{"formula": "Ta2VC3", "sg": "I4/mmm", "case": "-0.75% (001) biaxial strain", "xc": "revTPSS", "volume [Å³ per atom]": 10.3}
{"formula": "TaCu", "sg": "R-3m", "xc": "GGA-PBEsol", "volume [Å³ per atom]": 15.1}
{"formula": "ordered Zr0.5Ti0.5O2", "sg": "I-4m2", "case": "-1% (001) biaxial strain", "xc": "GGA-PBEsol", "volume [Å³ per atom]": 12.7}
{"formula": "Pt", "sg": "Fm-3m", "experiment": "volume = 15.09 Å³/atom (diffraction)", "xc": "LDA", "volume [Å³ per atom]": 14.7}
{"formula": "WMo3S6Se2", "sg": "Cm", "case": "+1.5% (100) biaxial strain", "xc": "PBE+D3(BJ)", "volume [Å³ per atom]": 18.4}
{"formula": "rutile SnO2", "sg": "P42/mnm", "case": "+0.8% (001) biaxial strain", "experiment": "unstrained SnO2 (P42/mnm): volume = 11.91 Å³/atom (diffraction)", "xc": "GGA-PBEsol", "volume [Å³ per atom]": 12.3}
{"formula": "GaNbO4", "sg": "P21/c", "experiment": "GaNbO4 (C2): volume = 12.59 Å³/atom (diffraction)", "xc": "MACE-MPA-0 (machine-learned potential)", "volume [Å³ per atom]": 10.3}
{"formula": "Si4C3Ge", "sg": "Cm", "xc": "optB88-vdW", "volume [Å³ per atom]": 13.0}
{"formula": "Li2H2SbCl", "sg": "Pm", "xc": "GGA-PBE", "volume [Å³ per atom]": 19.1}
{"formula": "Li2NbBiO6", "sg": "R3", "case": "R3-ordered, unlike-pair fraction 50%", "xc": "MACE-MPA-0+D3(BJ) (machine-learned potential)", "volume [Å³ per atom]": 11.9}
{"formula": "GeBiSbTe4", "sg": "C2/m", "case": "-1% (010) biaxial strain", "xc": "r²SCAN", "volume [Å³ per atom]": 30.4}
{"formula": "Mg3SSeTe", "sg": "P3m1", "case": "at 1 GPa", "xc": "PET-MAD-S 1.6+D3(BJ) (machine-learned potential)", "volume [Å³ per atom]": 26.3}
{"formula": "Pt5TlSi", "sg": "P4/mmm", "case": "+0.75% (001) biaxial strain", "xc": "SevenNet-0 (machine-learned potential)", "volume [Å³ per atom]": 16.8}
{"formula": "CaCuOS", "sg": "Pmmm", "xc": "SevenNet-l3i5 (machine-learned potential)", "volume [Å³ per atom]": 16.3}
{"formula": "TiMoN2", "sg": "Pmm2", "case": "-1% biaxial strain in the (100) plane", "xc": "GGA-PBEsol", "volume [Å³ per atom]": 9.5}
{"formula": "Mg2TiCrO6", "sg": "P4/mmm", "xc": "GGA-PBE", "volume [Å³ per atom]": 10.8}
{"formula": "AgIn2Sn2", "sg": "Fmm2", "xc": "TPSS", "volume [Å³ per atom]": 24.5}
{"formula": "VSnS4", "sg": "P2/m", "case": "uniaxially strained by +0.8% along [001]", "xc": "LDA", "volume [Å³ per atom]": 18.7}
{"formula": "VSi5C6", "sg": "P-4m2", "case": "at 10 GPa", "xc": "GGA-PBEsol", "volume [Å³ per atom]": 10.1}
{"formula": "ordered Mg0.25Zn0.75O", "sg": "P-43m", "xc": "PET-MAD-S 1.6+D3(BJ) (machine-learned potential)", "volume [Å³ per atom]": 11.7}
{"formula": "LiInSeTe", "sg": "I212121", "case": "+0.75% (001) biaxial strain", "xc": "MACE-MPA-0 (machine-learned potential)", "volume [Å³ per atom]": 30.3}
{"formula": "BiGaSe2Te", "sg": "P3m1", "case": "at 1.5 GPa", "xc": "r²SCAN+D3(BJ)", "volume [Å³ per atom]": 26.0}
{"formula": "In3Ga2AlN6", "sg": "Cm", "case": "at 4 GPa", "xc": "GFN1-xTB (tight binding)", "volume [Å³ per atom]": 14.2}
{"formula": "MgCdSn2O6", "sg": "Pmn21", "case": "-1.5% (001) biaxial strain", "xc": "GGA-PBEsol", "volume [Å³ per atom]": 11.4}